We ran BEEF-vdW on In3GaAs3Sb (space group Pmm2) and found that its lowest optical phonon at the zone centre (negative if imaginary) is 36.04 cm⁻¹. When half-Heusler AsHfIr is calculated with PET-OMat-S (machine-learned potential) (remark: without LO-TO splitting), the top optical phonon is 173 cm-1. We ran HSEsol on ClK$_3$O$_4$ (space group I4/mmm) (remark: without LO-TO splitting) and found that its top optical phonon is 1302 cm-1. When C$_4$CrNb$_3$ (space group Pm$\bar{3}$m) (ε$_{biax}$ = +2% in the (001) plane, all other strains zero) is calculated with PBEsol, the lowest optical phonon at the zone centre (negative if imaginary) is 153.7 cm⁻¹. When GeNi$_2$Zn (space group P4/mmm) is calculated with r²SCAN+rVV10, the energy of formation is -0.21 eV/atom. We ran GW (G0W0@HSE06) on Cl$_3$GeH$_4$N (space group R3) and found that its calculated smallest direct gap is 5.069 eV. When platinum ditelluride (space group P$\bar{3}$m1) (uniaxially strained by +1% along [11$\bar{2}$0]) is calculated with r²SCAN-L, the volume is 26.5 Å³/atom. In experiments on unstrained PtTe2 (P-3m1), the volume is 24.43 Å³/atom (diffraction). We ran BEEF-vdW on Ag$_2$Al$_3$Cu (space group Pm) and found that its density of states within about 0.2 eV of the Fermi level is 0.338 states/eV per atom.